Calculated properties

Q: What does MACE-MPA-0 (machine-learned potential) give for Cu₂NiPt (space group Pmm2, No. 25)?
A: The formation energy is -0.06 eV atom⁻¹.

Q: What does DFT (r2SCAN) give for 2H-tungsten ditelluride?
A: The calculated band gap E_g is 0.90 eV.
In experiments on WTe2 (1T' monolayer, Pmn21), the band gap is 0.06 eV (monolayer, film, ARPES).

Q: What does DFT (r2SCAN) give for a neutral palladium vacancy (V_Pd) (site 1 of 2) in D024 Pd₃Th (32-site supercell)?
A: The mean density of states in a window of roughly ±0.4 eV centred on E_F is 0.252 states/eV per atom.

Q: What does DFT (LDA) give for a neutral Se vacancy in WSSe (space group P-6m2) (24-atom cell, from the pure elements) (remark: doubtful: it includes the strain energy of another functional's geometry)?
A: The defect formation energy is 3.04 eV.